First-principles data

- monoclinic Ta2Nb2Pt (Cm, no. 8), uniaxial [010] strain of +2.4%: PBEsol (remark: without LO-TO splitting) top optical phonon 239 cm-1
- IrIn6 (P4/mmm), at 4 GPa: TM (remark: doubtful) density of states within about 0.2 eV of the Fermi level 0.443 states/eV per atom
- rhombohedral BAlN2 (R3m, no. 160): PBEsol mean electron mass 0.40 m_e
- chalcopyrite zinc germanium phosphide (I-42d, no. 122): PBEsol volume 19.7 Å³/atom; vs observed: volume 20.05 Å³/atom (diffraction)
- Be2STe (I-42d), +3.6% biaxial strain in the (001) plane: GAM (remark: without LO-TO splitting) top optical phonon 536 cm-1
- rhombohedral Na2IrNi (R3m, no. 160): HSEsol calculated band gap 0.00 eV
- tetragonal Mg5S4Te (I-4, no. 82): r²SCAN density 2.552 g/cm³, mean distance to the nearest neighbour 2.487 Å, lattice constant a 9.181 Å, lattice constant c 5.827 Å, mean distance from Mg to its 4 nearest neighbours 2.523 Å
- tetragonal Co2Ni2GePb (P4mm, no. 99): LDA net moment 0.18 μB/atom
- trigonal strontium hexafluoroplumbate (P312, no. 149): MS2 (remark: doubtful) hole mass (harmonic mean over directions) 6.383 m_e
- tetragonal ZrWIr6 (P4/mmm, no. 123): LDA density of states within about 0.2 eV of the Fermi level 0.385 states/eV per atom
- monoclinic In3AlSb3As (Cm, no. 8): HSE06 volume 31.7 Å³/atom
- tetragonal Cs2MgI2Cl2 (I4/mmm, no. 139), uniaxial [100] strain of -1.5%: SCAN+rVV10 calculated band gap 4.03 eV
- hexagonal CsGdO2 (P6_3/mmc, no. 194): HSE06 largest spin moment on one atom 6.948 μB
- rhombohedral Mg2Zn3Al (R-3m, no. 166), under biaxial strain of +1.6% in the (0001) plane: AM05 calculated band gap 0.00 eV
- orthorhombic Y4Se3SCl4 (Fmm2, no. 42): HSE06+D3 volume 28.7 Å³/atom
- monoclinic Sr2BiSbO6 (C2/m, no. 12): MACE-MPA-0 (machine-learned potential) volume 15.3 Å³/atom
- Y6AlGaSe4 (C2/m), +1.5% biaxial strain in the (001) plane, other dimensions held: PET-OMAD-S (machine-learned potential) lowest optical phonon at the zone centre (negative if imaginary) 61.25 cm⁻¹
- trigonal SrMgAg2Zn2 (P-3m1, no. 164): HSE03 volume 22.5 Å³/atom
- trigonal PbZrP2O8 (P-3m1, no. 164), lattice fixed to that of BaZrP2O8: HSE06 lowest optical phonon at the zone centre (negative if imaginary) -86.46 cm⁻¹
- Hf2ZrGa3 (Cmmm), +2.25% biaxial strain in the (001) plane: r²SCAN lattice constant a 4.342 Å, lattice constant b 13.06 Å, lattice constant c 3.954 Å, density 9.738 g/cm³, mean distance to the nearest neighbour 2.923 Å, shortest distance from Zr to its first shell of neighbours 2.936 Å
- alpha-AuO2F6, at p = 1 GPa: B3LYP net moment 0.11 μB/atom
- tetragonal Rb2ZnGeS4 (I-42m, no. 121): PBEsol volume 24.4 Å³/atom
- rhombohedral Sc2Cu3In2 (R-3m, no. 166): r²SCAN volume 18.3 Å³/atom
- Sc4NS3 (Cmmm), on the lattice of Sc4BS3: r²SCAN density of states within about 0.2 eV of the Fermi level 0.402 states/eV per atom
- monoclinic Ga2PSb (C2/m, no. 12): LDA (remark: doubtful: it includes the strain energy of another functional's geometry) energy of formation -0.03 eV/atom
- zinc blende aluminum arsenide (F-43m, no. 216), under biaxial strain of +1% in the (111) plane: MACE-MPA-0 (machine-learned potential) volume 23.7 Å³/atom; vs observed: unstrained AlAs (F-43m): volume 22.67 Å³/atom (diffraction)
- monoclinic La2Ge2S3OCl2 (Pm, no. 6): PBEsol (remark: without LO-TO splitting) top optical phonon 429 cm-1
- tetragonal Hf3Ru2Cu (P4/mmm, no. 123): optB88-vdW density of states within about 0.2 eV of the Fermi level 0.531 states/eV per atom
- tetragonal Co2HfSi2 (I4/mmm, no. 139): r²SCAN phonon-limited resistivity at 300 K 12.2 μΩ cm
- orthorhombic MoPt (Pmma, no. 51), uniaxial [001] strain of +0.5%: OFR2 calculated band gap 0.00 eV
- monoclinic Rb2TeSOF4 (Cm, no. 8): SevenNet-0 (machine-learned potential) volume 21.2 Å³/atom
- monoclinic HgTl2PbCl4 (C2/m, no. 12), under biaxial strain of -2% in the (100) plane: TASK calculated smallest direct gap 3.982 eV